r2SCAN meta-GGA run on B1 CaO finished: static permittivity = 14.2; vs lab value: static permittivity 11.8 (NaCl type)
RPBE run on monoclinic LaNbO4 finished: electronic permittivity = 4.51
MS2 run on AuBe5-type ZrNi5 (space group F-43m) finished: spin moment of Zr = 0.11 μB, spin moment of Ni = 0.88 μB
MS2 run on cassiterite (O2Sn) (remark: without LO-TO splitting) finished: top optical phonon = 726 cm-1; vs lab value: highest zone-centre phonon 782 cm⁻¹ (rutile, single crystal, B2g)
DFT (PBEsol) run on Al2Mg3O12Si3 garnet (remark: the highest polar mode's) finished: TO phonon at Γ = 951 cm⁻¹
BEEF-vdW run on In3La (space group #221) finished: energy of formation = -0.47 eV/atom; vs lab value: formation enthalpy -209 kJ/mol (AuCu3 type, 298 K, calorimetry)
r2SCAN0 run on bismuthinite (Bi2S3) (space group #62) finished: bulk modulus = 28 GPa; vs lab value: bulk modulus 38.9 GPa (powder, pressure-volume equation of state)
RPBE run on B2 CoHf finished: spin moment of Hf = 0.08 μB, spin moment of Co = 1.15 μB
DFT (PBE) run on rock-salt AsGd finished: energy of formation = -1.54 eV/atom; vs lab value: formation enthalpy -74.4 kcal/mol (NaCl structure)
PBE+U run on Ba3NiO9Ta2 (space group #164) finished: volume = 13.9 Å³/atom; vs lab value: volume 13.53 Å³/atom (diffraction)
revPBE run on cubic diamond (C) finished: volume = 5.8 Å³/atom; vs lab value: volume 5.67 Å³/atom (303 K, diffraction)
DFT (PBEsol) run on NaVSi2O6 (space group C2/c) finished: spin moment of V = 1.46 μB
PBE+D3 run on α-Al2O3 (space group R-3c) finished: elastic constant C33 = 465 GPa, elastic constant C44 = 140 GPa, elastic constant C66 = 155 GPa; vs lab value: C33 502 GPa (sapphire, single crystal), C44 147.2 GPa (sapphire, single crystal), C66 168 GPa (corundum, single crystal, adiabatic)
r2SCAN meta-GGA run on wurtzite MgTe (space group P63mc) finished: lattice constant a = 4.578 Å, lattice constant c = 7.453 Å; vs lab value: a = 4.54, c = 7.395 Å
MS2 run on cubic FeGe finished: lattice constant a = 4.597 Å; vs lab value: a = 4.7 Å (cubic B20)
MS2 run on pyrochlore O7Ti2Y2 finished: energy of formation = -3.48 eV/atom; vs lab value: formation enthalpy -3870 kJ/mol (powder, 298.15 K, oxide melt solution calorimetry)
SCAN run on ZrS3 (space group P21/m) finished: volume = 21.6 Å³/atom
r2SCAN0 run on α-Ta2C (space group P-3m1) finished: volume = 13.7 Å³/atom; vs lab value: volume 13.77 Å³/atom (293 K, diffraction)
HSE06+D3 run on EuPd2Si2 (space group #139) finished: volume = 17.1 Å³/atom
r2SCAN meta-GGA run on Ba2S4Zr (space group #139) finished: cohesive energy = 5.31 eV per atom
revPBE run on Cl2CuO2Sr2 (space group #139) (remark: it relaxed far from the starting structure) finished: net moment = 0.00 μB/atom
revPBE+D3 run on Cs2Ge3Te8Zn (space group #19) finished: lattice constant a = 8.094 Å, lattice constant b = 12.826 Å, lattice constant c = 18.657 Å; vs lab value: a = 8.134, b = 13.114, c = 18.826 Å (293 K, diffraction, on the paper's own axes)
DFT-LDA run on scheelite-type BaMoO4 (space group I41/a) finished: energy of formation = -2.82 eV/atom; vs lab value: formation enthalpy -372.4 kcal/mol, or -2.691 eV/atom (298 K)
optB86b-vdW run on monoclinic Al2O4Sr finished: lattice constant a = 5.190 Å, lattice constant b = 8.817 Å, lattice constant c = 8.423 Å, cell angle β = 93.59 degrees; vs lab value: a = 8.444, b = 8.822, c = 5.16 Å (298 K, powder diffraction, on the paper's own axes)